{"compound": "MgSi2B2O8", "space_group": "No. 62", "method": "DFT-r2SCAN", "calculated least direct gap [eV]": 6.45}
{"compound": "hexagonal Mg3BN3", "method": "DFT-r2SCAN", "calculated least direct gap [eV]": 1.83}
{"compound": "M'-YTaO4", "space_group": "P2/c", "method": "DFT-HSE06", "calculated least direct gap [eV]": 6.10, "measured": "YTaO4 (C2/c): band gap = 5.0 eV (transmittance)"}
{"compound": "Rb2Li3InS4", "space_group": "No. 72", "method": "DFT-r2SCAN", "calculated least direct gap [eV]": 3.32}
{"compound": "ZnWS4", "space_group": "No. 82", "method": "DFT-HSE06", "calculated least direct gap [eV]": 1.92}
{"compound": "BaGa2SiTe6", "space_group": "I222", "method": "DFT-HSE06", "calculated least direct gap [eV]": 0.82}
{"compound": "Ba2YTaO6", "space_group": "I4/m", "method": "DFT-PBEsol", "calculated least direct gap [eV]": 3.63, "measured": "Ba2YTaO6 (Fm-3m): band gap = 4.6 eV (powder, diffuse reflectance)"}
{"compound": "TlLaSe2", "space_group": "No. 166", "method": "DFT-HSE06", "calculated least direct gap [eV]": 2.68}
{"compound": "Al4CON2", "space_group": "Pm", "method": "DFT-HSE06", "calculated least direct gap [eV]": 2.52, "density [g/cm³]": 3.17, "energy above competing phases [meV/atom]": 98}
{"compound": "PdP2", "space_group": "No. 205", "method": "DFT-r2SCAN", "calculated least direct gap [eV]": 0.83}
{"compound": "KAc3P2Te2", "space_group": "R-3m", "method": "DFT-HSE06", "calculated least direct gap [eV]": 1.44}
{"compound": "BaY2PtO5", "space_group": "No. 127", "method": "DFT-r2SCAN", "calculated least direct gap [eV]": 3.16}